Crystal	Space group	Case	lab value	Functional	Remark	Result
Eu2Pd2Al	Fdd2, #43	-	-	WC	-	net magnetic moment μ 2.78 μB per atom
B2 PdIn	-	+2.4% biaxial strain in the (110) plane	unstrained PdIn (B2, Pm-3m): band gap 0 eV (a metal, no gap)	PBEsol	-	theoretical energy band gap 0.00 eV
SnGeO2	Pc	+0.5% biaxial strain in the (010) plane	-	HSE06	-	theoretical minimum vertical band gap 2.770 eV; median optical excitation energy 5.598 eV
MgHgZn2Te4	Amm2, #38	-1% biaxial strain in the (010) plane	-	HSE06	-	theoretical minimum vertical band gap 1.374 eV; strain energy 1.658 meV atom⁻¹; direction-averaged in-plane stress σip (positive for tension) -0.797 GPa
In7Pb5	Pmm2, #25	-	-	r2SCAN	-	distance from In to its farthest first-shell neighbor 3.697 angstrom
Ti3Nb3Ge4	Amm2, #38	+2% biaxial strain in the (001) plane, other dimensions held	-	r2SCAN	-	average distance from each atom to its closest neighbor 2.610 angstrom; shortest Nb–X distance (X in the first shell) 2.651 angstrom; distance from Nb to its farthest first-shell neighbor 2.771 angstrom
InAl5PAs5	Pmm2, #25	-	-	HSE06	-	heat of formation -0.59 eV/atom
Pt3SSe3Te2	Cm, #8	+1% biaxial strain in the (001) plane	-	PET-OMat-S (machine-learned potential)	-	strain energy 1.891 meV atom⁻¹; direction-averaged in-plane stress σip (positive for tension) 1.321 GPa
AlGa5N5As	P3m1	at 12 GPa	-	vdW-DF2	-	electronic density of states near the Fermi level (within about 0.4 eV) 0.098 states/eV per atom
Ta2ZnC	R-3m	-	-	r2SCAN	-	mean atomic volume 14.2 A^3/atom
NaBiW2S8	C2/m, #12	-	-	HSE06	-	density ρ 5.007 g/cc; average distance from each atom to its closest neighbor 2.339 angstrom; length of lattice vector a 12.26 angstrom; lattice parameter b 13.39 angstrom; c lattice constant 8.654 angstrom; cell angle beta (conventional cell) 126.9 deg
Ir8Ni	I4/mmm	+0.75% uniaxial strain along [100]	-	HSEsol+SOC	-	theoretical energy band gap 0.00 eV
C2I4O2Pt2	C2/c	+1.6% biaxial strain in the (010) plane	-	sX-LDA	-	theoretical energy band gap 2.07 eV
stannite Cu2CdSnS4	-	+1% uniaxial strain along [100]	unstrained Cu2CdSnS4 (tetragonal, I-42m): band gap 1.38 eV	HSE06	-	theoretical minimum vertical band gap 1.218 eV; strain energy 0.277 meV atom⁻¹; uniaxial stress σ (positive in tension) 0.438 GPa
Fe3NiSi4	R3, #146	at 2.5 GPa	-	PBEsol	-	net magnetic moment μ 0.25 μB per atom
TlZnSbBr6	P312, #149	on the lattice of TlCdSbBr6	-	vdW-DF3-opt2	doubtful	CBM effective mass 1.45 m0
Hf2NiRh	P4/mmm, #123	-	-	PET-OMat-S (machine-learned potential)	-	bulk elastic modulus 159 GPa
stannite-type Cu2CdSiTe4	-	-	a = 6.12, c = 11.79 Å (tetragonal), density 5.86 g/cm³ (stannite, 300 K, X-ray)	PBEsol	-	length of lattice vector a 6.097 angstrom; c lattice constant 11.78 angstrom; density ρ 5.901 g/cc; average distance from each atom to its closest neighbor 2.581 angstrom
Cd4MgHgSe4Te2	Pmm2	at 4.5 GPa	-	r2SCAN	-	mean atomic volume 28.2 A^3/atom
Ca2AlSbO6	Fm-3m, #225	-	-	PBEsol	-	arithmetic mean of the Voigt and Reuss shear moduli 107.3 GPa; Young's modulus (Voigt–Reuss–Hill average) 267.9 GPa; elastic stiffness coefficient c11 324.8 GPa; elastic stiffness coefficient c12 103.9 GPa; elastic stiffness coefficient c44 105.2 GPa
AlInBi4Se8	P2/m, #10	+2% uniaxial strain along [100]	-	LDA	-	electronic density of states near the Fermi level (within about 0.4 eV) 0.383 states/eV per atom
MoPd7	P-6m2, #187	-	-	PBEsol	-	electronic density of states near the Fermi level (within about 0.2 eV) 0.903 states/eV per atom; arithmetic mean of the Voigt and Reuss shear moduli 71.32 GPa; Young's modulus (Voigt–Reuss–Hill average) 193.3 GPa; elastic stiffness coefficient c11 331.1 GPa; elastic stiffness coefficient c12 173.7 GPa; elastic stiffness coefficient c13 154.5 GPa
Ag2HgSiSe4	Pmn21, #31	-	-	r²SCANh	-	theoretical minimum vertical band gap 0.978 eV; median optical excitation energy 5.175 eV
Ti2WMoCo8	P3m1, #156	at 3 GPa	-	PBEsol	-	mean atomic volume 11.6 A^3/atom
CaBi2Ta2O9	I4/mmm, #139	-	CaBi2Ta2O9 (Cmc21): volume 13.21 Å³/atom (diffraction)	SevenNet-l3i5 (machine-learned potential)	-	mean atomic volume 13.7 A^3/atom
Al2Ga2P3As	P3m1, #156	-	-	TASK	-	median optical excitation energy 5.801 eV
TaRh2B4	Immm	-	-	r²SCAN-L	-	electronic density of states near the Fermi level (within about 0.2 eV) 0.226 states/eV per atom
Sn3Pb4SeTe6	C2/m	-	-	r2SCAN	-	orientationally averaged effective hole mass (harmonic average) 0.094 m0
CsMg2Sn2As3	Pmmm, #47	-	-	HSE06	-	theoretical energy band gap 0.00 eV
lithium niobate-type ZnGeO3	-	-0.8% biaxial strain in the (11-20) plane	-	HSE06	-	optical absorption threshold at 10 per micron 5.170 eV; reflectance at 589 nm 10.46 %; real part of the complex refractive index at 589 nm 1.956; extinction coefficient k at 589 nm 0.000; real part of the complex refractive index at 193 nm 2.189; extinction coefficient k at 193 nm 0.283
Pt3AgGa2	P4/mmm	-	-	PBEsol	-	theoretical energy band gap 0.00 eV
Ga6PAs5	R3, #146	-	-	PET-MAD-S 1.6 (machine-learned potential)	-	arithmetic mean of the Voigt and Reuss shear moduli 41.73 GPa; Young's modulus (Voigt–Reuss–Hill average) 103.3 GPa; elastic stiffness coefficient c11 126.6 GPa; elastic stiffness coefficient c12 42.16 GPa; elastic stiffness coefficient c13 26.72 GPa; elastic stiffness coefficient c33 147.4 GPa